DFT results

| crystal | space group | case | experiment | functional | remark | atomic volume [Å³/atom] |
|---|---|---|---|---|---|---|
| FeNbVO$_{6}$ | P1 | - | - | SevenNet-l3i5 (machine-learned potential) | doubtful: it relaxed to a cell whose proportions differ from the given one's by over 8% | 12.4 |
| Cs$_{2}$YbCl$_{4}$ | I4/mmm | +0.75% equibiaxial strain in (001) | - | SevenNet-0+D3(BJ) (machine-learned potential) | - | 35.3 |
| B$_{7}$PSb$_{6}$ | I-4m2 | - | - | PBEsol | - | 16.8 |
| Ba$_{2}$N$_{2}$H | C2/c | - | - | r2SCAN | - | 20.8 |
| NaSbSSe | R3m | - | - | LDA | - | 23.3 |
| TaV3 | Fm-3m | - | - | PET-MAD-S 1.6 (machine-learned potential) | - | 14.7 |
| LaSe2 | Immm | +1.5% biaxial strain in the (010) plane | - | HSE06 | - | 30.2 |
| ScPtAgIn | F-43m | - | - | optB88-vdW | - | 18.7 |
| Na$_{2}$Li$_{2}$SnO$_{4}$ | C2/m | - | - | r2SCAN | - | 11.8 |
| ScY$_{3}$Ga$_{2}$N$_{6}$ | P3m1 | - | - | r2SCAN | - | 15.3 |
| Cd$_{3}$Hg$_{3}$Se$_{2}$S$_{4}$ | Cm | - | - | r2SCAN | - | 26.8 |
| YLa | P-3m1 | - | - | r²SCAN+SOC | - | 35.8 |
| ScAlN2 | R3m | at 4 GPa | - | LDA | - | 11.8 |
| Mn3Si | Fm-3m | -1.2% uniaxial strain along [001] | unstrained Mn3Si (Fm-3m): volume = 11.67 Å³/atom (diffraction) | AM05 | - | 10.6 |
| ordered WNbGe$_{0.5}$Si$_{3.5}$ | P4mm | - | - | r2SCAN | - | 14.2 |
| ordered Cd$_{0.75}$Zn$_{0.25}$Se | Amm2 | - | - | HSE06 | - | 27.5 |
| ordered Mg$_{0.5}$Cd$_{0.25}$Zn$_{0.25}$Se | I-42m | - | - | r²SCAN+D3(BJ) | - | 25.5 |
| ilmenite-type ZnTiO3 | R-3 | -1.2% biaxial strain in the (0001) plane | - | r²SCAN+D3(BJ)-ATM | - | 10.1 |
| PdS$_{2}$Cl$_{6}$ | P-1 | at 1 GPa | - | rVV10 | - | 23.9 |
| hexagonal gadolinium oxysulfide | - | - | volume = 17.12 Å³/atom (diffraction) | HSE06 | - | 17.2 |
| In$_{2}$GaN$_{2}$As | P3m1 | - | - | SCAN | - | 17.7 |
| CuTi$_{2}$Sb$_{3}$ | P-4m2 | - | volume = 22.18 Å³/atom (diffraction) | PBEsol | - | 19.1 |
| GaAl3PSb3 | R3m | - | - | OFR2 | - | 26.8 |
| ordered Hf$_{3}$Te$_{0.5}$Se$_{1.5}$ | Amm2 | +1.5% equibiaxial strain in (001) | - | HSE06+D3(BJ) | - | 21.0 |